DFT results

[DFT (PBEsol)] BiLa6Li6Sb7 (No. 146): E_form = -0.89 eV/atom
[PET-MAD-S 1.6 (machine-learned potential)] V3Mo3Si2 (R32), (10-10) surface, 9.7 Å film: surface energy σ = 2.90 J/m^2
[DFT (PBEsol)] (010)-oriented Al2GaLaPd surface (No. 44), 8.7 Å film: surface energy σ = 1.32 J/m^2
[r2SCAN meta-GGA] BiFeO4 (No. 109), neutral O vacancy (2-fold site), 36-atom cell (remark: doubtful: the cells may be in different spin or electronic states, so their differences needn't come from the stated change): D(E) averaged from about 0.4 eV below to about 0.4 eV above E_F = 0.167 states/eV per atom, spin polarization near E_F = 6.57 %, net spin magnetization integrated over the cell = 21.11 μB, max. atomic spin moment m_s = 3.682 μB
[r2SCAN meta-GGA] Co7GePtSi3 (No. 6), neutral Si vacancy (site 2 of 3), 24-atom cell: average outward relaxation of the first-neighbor shell around the defect = -0.045 Å, maximum atomic displacement in the host lattice = 0.339 Å
[SG4] (110)-oriented Au2GaY3 surface (No. 123), 7.5 Å film: computed E_g = 0.00 eV
[r2SCAN+SOC] Al2Cu4ScTi (No. 123), Si incorporated on the Al sublattice (14-fold site), 1 in 8: energy of substitution = 0.51 eV
[HSE06 hybrid DFT] chalcopyrite CdGeP2 (I-42d), Cu substituting for Ge, 1 in 10: computed largest energy gap near the Fermi level = 1.433 eV, computed electronic gap between occupied and empty levels = 0.000 eV; vs experimental value: undoped CdGeP2 (I-42d): band gap = 1.8 eV
[r2SCAN meta-GGA] K2Li2ZrTe4 (C2), Sb substituting for Zr, 1 in 4: net spin magnetization integrated over the cell = 1 μB, max. atomic spin moment m_s = 0.123 μB
[r2SCAN meta-GGA] PbSnSe2 (P4/nmm) (remark: doubtful: it includes the strain energy of another functional's geometry): E_form = -0.53 eV/atom
[PET-OMAD-S (machine-learned potential)] Cd2MgS2Se4Zn3 (No. 8): G_H = 20.77 GPa, modulus of elasticity (Hill average) = 55.72 GPa, maximum phonon frequency at Γ (simulation cell) = 334.9 1/cm, mixing enthalpy with respect to Cm MgZn5S2Se4 and Cm MgCd5S2Se4 = 8.556 meV atom⁻¹, polycrystalline Poisson's ratio ν (Hill average) = 0.341, longitudinal wave velocity of the polycrystalline aggregate = 4.223 km/s
[BEEF-vdW] (110)-oriented LiO2RbZn surface (No. 12), 12.7 Å film: ionization energy = 3.55 eV
[PET-OMAD-S (machine-learned potential)] (100)-oriented As2K2Pt surface (No. 63), 6.3 Å film: surface energy σ = 0.22 J/m^2
[HISS] (100)-oriented Cl2Fr4O surface (No. 139), 8.7 Å film: electron affinity χ = 1.50 eV
[DFT (PBEsol)] ordered Sn0.5Ge0.5O2 (No. 65), Al incorporated on the Sn sublattice, 25% Al (remark: doubtful): net spin magnetization integrated over the cell = 0.180 μB, max. atomic spin moment m_s = 0.033 μB
[HSE06 hybrid DFT] ordered In0.25Al0.75P (No. 160), Ti incorporated on the In sublattice, 1 in 4: computed largest energy gap near the Fermi level = 1.248 eV, computed electronic gap between occupied and empty levels = 0.000 eV, net spin magnetization integrated over the cell = 1 μB, max. atomic spin moment m_s = 0.789 μB